Simulation summary

Within HSE06@PBE, Sb2S3 (R-3m) is found to have a calculated bandgap of 0.55 eV. Experimentally, Sb2S3 (Pnma) has a band gap of 1.68 eV.

Within rev-vdW-DF2, tantalum arsenide (TaAs) (P6_3mc, hexagonal) is found to have a calculated bandgap of 0.00 eV.

Within PBEsol, InPt2Sb (Pmn2_1, orthorhombic) (on the lattice of Pt2InAs) is found to have a calculated bandgap of 0.00 eV.

ZnBa2H6 (I4/mmm, tetragonal) (on the lattice of Pb2ZnH6) was studied in HSE06, where its calculated bandgap equals 1.58 eV.

Within PBEsol, ZrSiC2 (P6_3mc, hexagonal) (-1% biaxial strain in the (10-10) plane) (remark: doubtful: the k-points may have missed a band edge, or a crossing of bands) is found to have a calculated bandgap of 0.69 eV.

NaCuH2Se2 (Pccm) (on the lattice of NaCuH2S2) was studied in PBE, where its calculated bandgap equals 1.37 eV.

Within PBEsol, LiMg2 (P63/mmc) (-1% uniaxial strain along [0001]) is found to have a calculated bandgap of 0.00 eV.

Within r2SCAN, ordered GaP0.5As0.5 (Cm, monoclinic) is found to have a calculated bandgap of 1.53 eV. Experimentally, GaP0.5As0.5 (alloy, F-43m) has a band gap of 2.0 eV (300 K).

Within PBE, ordered Sn0.125Si0.375Ge0.5 (P3m1, trigonal) (-1% biaxial strain in the (11-20) plane) is found to have a calculated bandgap of 0.00 eV.

Within LDA, InLiO (P4/mmm) (at 7.5 GPa) is found to have a calculated bandgap of 0.00 eV.

Within r2SCAN, CuSbF2Cl2 (Pmn21) is found to have a calculated bandgap of 1.11 eV.

Within PBE0, ordered Si0.5Sn0.5 (Cm, monoclinic) (+2% biaxial strain in the (001) plane, other dimensions held) (remark: doubtful: the step to a band edge, which was taken from another method's bands, may not hold here) is found to have a calculated bandgap of 1.09 eV.

Sn3HfO8 (I-42m, tetragonal) (on the lattice of HfZr3O8) was studied in HSE06, where its calculated bandgap equals 3.39 eV.

Al6PtCo (P-6m2, hexagonal) was studied in PBEsol, where its calculated bandgap equals 0.00 eV.

GaRbTe2 (P6_3/mmc, hexagonal) was studied in r2SCAN (remark: doubtful: the gap is so narrow that the bands may be crossed or inverted), where its calculated bandgap equals 0.13 eV.

Within HSEsol, NaGeNO (Pca21) (+3% shear strain between [001] and [010]) is found to have a calculated bandgap of 4.41 eV.

Within PBE, NbOTe (Cmmm, orthorhombic) is found to have a calculated bandgap of 0.00 eV.

Within PW91, ordered Hf0.75Zr0.25O2 (P-42m, tetragonal) is found to have a calculated bandgap of 4.41 eV.

Within PBE, chalcopyrite copper indium sulfide (I-42d, tetragonal) (remark: doubtful: the gap is so narrow that the bands may be crossed or inverted) is found to have a calculated bandgap of 0.05 eV. When it is measured, the band gap is 1.5 eV (optical absorption and thermoreflectance).

sodium chloride (NaCl) was studied in HSE06@PBE, where its calculated bandgap equals 6.28 eV. Experiment gives it a band gap of 8.97 eV.

zinc germanium nitride (ZnGeN2) (R3m, rhombohedral) (-1% uniaxial strain along [0001]) was studied in MS2, where its calculated bandgap equals 0.00 eV. Measurements on unstrained ZnGeN2 (Pna21) find a band gap of 3.3 eV (approximate value).

Within rVV10, InBN2 (Pmma) is found to have a calculated bandgap of 0.16 eV.

ordered In0.75Ga0.25P (Amm2, orthorhombic) (at 6 GPa) was studied in PBE0, where its calculated bandgap equals 2.40 eV. In the lab, In0.75Ga0.25P (P63mc) shows a band gap of 1.6 eV (nanostructure, 10 K, photoluminescence assigned to band-to-band emission).

Within LAK, SnWSe4 (P-6m2, hexagonal) (+1.2% biaxial strain in the (0001) plane) is found to have a calculated bandgap of 0.00 eV.

rock-salt sodium bromide (Fm-3m, cubic) (-2.4% biaxial strain in the (001) plane) was studied in HSE06@PBE, where its calculated bandgap equals 5.42 eV. As measured, unstrained NaBr (Fm-3m) has a band gap of 7.7 eV (single crystal).

Within PBE+D3(BJ), InAlN2 (Pmn21) (-3% biaxial strain in the (001) plane) is found to have a calculated bandgap of 1.06 eV. In experiments on Al0.5In0.5N (alloy, wurtzite, P63mc), the optical gap is 2.56 eV (film, sputtered on sapphire, degenerate n-type 10^20-10^21 cm-3, Burstein-Moss shifted).

InGaAsSb (P3m1, trigonal) was studied in HSEsol, where its calculated bandgap equals 0.00 eV.

Within HSE06, ThRb2F6 (P-62m, hexagonal) (on the lattice of K2ThF6) is found to have a calculated bandgap of 9.11 eV.

ordered AlP0.5Sb0.5 (P3m1, trigonal) was studied in HSE06, where its calculated bandgap equals 0.86 eV.

Within PBE0, AlLaSc2O6 (R3, rhombohedral) is found to have a calculated bandgap of 6.64 eV.

Within HSE06, HgCdSSe (R3m, rhombohedral) (-3% biaxial strain in the (0001) plane) is found to have a calculated bandgap of 0.77 eV.

Within PBEsol, FePd (P-6m2, hexagonal) is found to have a calculated bandgap of 0.00 eV.